NpPd5Al2 [I4/mmm, No. 139] by PBEsol (remark: not the ground state) → volume 16 Å3/atom
CaCePd2As2 [Pmma, No. 51], -1.6% uniaxial strain along [001] by PBEsol → calculated bandgap energy 0.0 eV
ScTi2BiO6 [I4mm, No. 107] by r2SCAN → volume 15 Å3/atom
V4CrRu [P4/mmm] by PBEsol → volume 13 Å3/atom
C24H16S2 [P21/c, No. 14], at 0.5 GPa by r2SCAN+D3(BJ) → electron effective mass m* 1.92 m_0
Co6InSb [P4/mmm, No. 123] by PET-OMat-S (machine-learned potential) → volume 13 Å3/atom
K2NiF4-type Ba2ZrO4 by PBEsol → bulk modulus K 119 GPa
Zr3TiAs4 [P3m1, No. 156] by PET-OMAD-S (machine-learned potential) → bulk modulus K 121 GPa
Nb2NiPt [P2/m, No. 10], +0.75% biaxial strain in the (001) plane by CHGNet 0.3.0 (machine-learned potential) → volume 16 Å3/atom
Rb2Al2Se3S [P1, No. 1], at 3 GPa by HSE06 → calculated direct band gap 4.128 eV
Mg2IrZnO6 [R3, No. 146] by r2SCAN → volume 10 Å3/atom
FePd2Ni5 [I4/mmm, No. 139] by PET-OMat-S (machine-learned potential) → lowest optical-branch frequency at the BZ center (negative for an imaginary mode) 120.5 1/cm
MgIrNiIn [F-43m, No. 216] by r2SCAN → bulk modulus K 152 GPa
Mg4WTe3O16 [C2, No. 5], -3% biaxial strain in the (001) plane by HSE06 → calculated bandgap energy 4.3 eV
Rb2Pb3Te5 [C2/m, No. 12] by HISS → electron effective mass m* 0.23 m_0
lead metastannate [I4/mcm, No. 140], +1.5% biaxial strain in the (001) plane by r2SCAN → calculated bandgap energy 2.1 eV [lab value: unstrained PbSnO3 (Fd-3m): band gap = 2.8 eV (powder, UV-vis diffuse reflectance)]
YLuTa2N4O2 [Fmm2], on the lattice of LaLuTa2N4O2 by r2SCAN → mean NN distance 2.095 Å, average Y-site bond length (8 nearest neighbors) 2.620 Å
Ti6W5Al [Immm, No. 71], +1.5% uniaxial strain along [100] by PET-OMat-S (machine-learned potential) → volume 16 Å3/atom
Cd3Hg3S2Te4 [P3m1, No. 156] by r2SCANh → calculated bandgap energy 0.2 eV
Cs4CdBi2Cl12 [R-3m, No. 166] by rSCAN → hole effective mass (harmonic mean over directions) 1.267 m_0
Pd2Au8InSn [P-1, No. 2], -2.25% biaxial strain in the (001) plane by r2SCAN → N(E) within ~0.4 eV of EF 0.313 states/eV per atom, mean in-plane stress σ∥ (positive = tensile) -2.061 GPa
MgCdSc3Ag [I4/mmm, No. 139], +2% biaxial strain in the (110) plane by HSE06 → calculated bandgap energy 0.0 eV
Pd3Se2 [R32, No. 155] by SCAN+rVV10 → volume 18 Å3/atom
Ba2RuFeO6 [Fm-3m, No. 225], +0.75% uniaxial strain along [111] by PBEsol → total magnetic moment per atom 0.7 μ_B/atom
NiCu [Pm-3m, No. 221] by r2SCAN-L → total magnetic moment per atom 0.1 μ_B/atom
Hf4Ti2SiGe3 [Amm2, No. 38], -2.4% uniaxial strain along [100] by HSE06 → calculated bandgap energy 0.0 eV
Fe4Co8SiGe3 [Pm-3m, No. 221] by PBEsol → total magnetic moment per atom 1.3 μ_B/atom
V6NiGa [Pm-3] by r2SCAN → mass per unit volume 6.937 g/cm^3, mean NN distance 2.374 Å, a-axis lattice constant 4.701 Å, average V-site bond length (14 nearest neighbors) 2.732 Å
Cd3SSeTe [Imm2] by r2SCAN → N(E) within ~0.2 eV of EF 0.110 states/eV per atom
Sc2AsS [R-3m, No. 166] by PBEsol → N(E) within ~0.2 eV of EF 0.372 states/eV per atom, Fermi-surface average of vF 6.224 10⁵ m/s
AlB2-type niobium diboride by LAK → calculated bandgap energy 0.0 eV [lab value: band gap = 0 eV (AlB2 type, a metal, no gap)]
NbMoIr6 [P-6m2, No. 187], +2.4% uniaxial strain along [1-100] by PET-MAD-S 1.6 (machine-learned potential) → E_strain 11.02 meV/atom, σ_uniaxial (tensile > 0) 10.07 GPa